Calculated properties

LDA gives tetragonal Hg2ZnS2Se (space group I4mm, no. 107) a density of states within about 0.2 eV of the Fermi energy of 0.339 states/eV per atom.

SCAN predicts that hexagonal IrGe (space group P6_3mc, no. 186) (remark: doubtful: it includes the strain energy of another functional's geometry) has an E_f of 0.14 eV/atom. In the lab, IrGe (Pnma) shows a formation enthalpy of -66.21 kJ/mol (direct synthesis calorimetry).

HSEsol predicts that trigonal Co6NiTa2V2 (space group P3m1, no. 156) (-4.5% equibiaxial strain in (0001)) has a calculated band gap of 0.00 eV.

r2SCAN gives triclinic Ag5Sn2 (space group P-1, no. 2) (-0.8% equibiaxial strain in (010)) a density of states within about 0.2 eV of the Fermi energy of 0.311 states/eV per atom, an energy relative to the unstrained structure of 0.649 meV per atom and a half-trace of the in-plane stress tensor (compression negative) of -0.642 GPa.